Computed values

Compound	Space group	Case	experiment	Method	Remark	Result
Hg2GeTe4	I-4	-1% biaxial strain in the (100) plane	unstrained Hg2GeTe4 (I-4): band gap = 0.4 eV (polycrystal, Goldsmid-Sharp estimate from the measured Seebeck maximum)	r2SCAN	-	calculated Eg 0.39 eV
NiCuAl	Imma	at p = 1.5 GPa	-	HSEsol	doubtful: the k-mesh, or the interpolation on it, may be too coarse	electronic density of states near the Fermi level (within about 0.2 eV) 0.373 states/eV per atom
Y8C2BiP3	Amm2	-	-	r2SCAN+SOC	-	mean atomic volume 23.4 Å^3/atom
Cs3H2F	Cmcm	-	-	rSCAN	doubtful: it includes the strain energy of another functional's geometry	formation enthalpy -1.09 eV/atom
yttrium ruthenate pyrochlore	-	biaxially strained by -1% in the (001) plane	-	HSE06	doubtful: the run may have ended in a false, metastable or unconverged electronic or spin state	net magnetization 0.00 μ_B/atom
HgZn2S2Se	R3m	-	-	r2SCAN	-	average electron effective mass 0.09 m_e
Ag2CdSiSe2Te2	Fmm2	-	-	PBEsol	-	formation enthalpy -0.20 eV/atom
Heusler FeCo2Ge	Fm-3m	-	formation enthalpy = -46.39 kJ/mol (powder, 298 K, high-temperature direct synthesis calorimetry)	PBEsol	-	formation enthalpy -0.19 eV/atom
Ga3Sb4BN8	P3m1	-	-	PET-OMat-S (machine-learned potential)	-	mean atomic volume 15.7 Å^3/atom
Mo2CoB2	Immm	-	-	r2SCAN	-	formation enthalpy -0.47 eV/atom
BaWPO6	P312	-	-	N12	-	bulk modulus B 117 GPa
La2Co2Ge	R-3m	-	-	PBEsol	-	mean atomic volume 23.7 Å^3/atom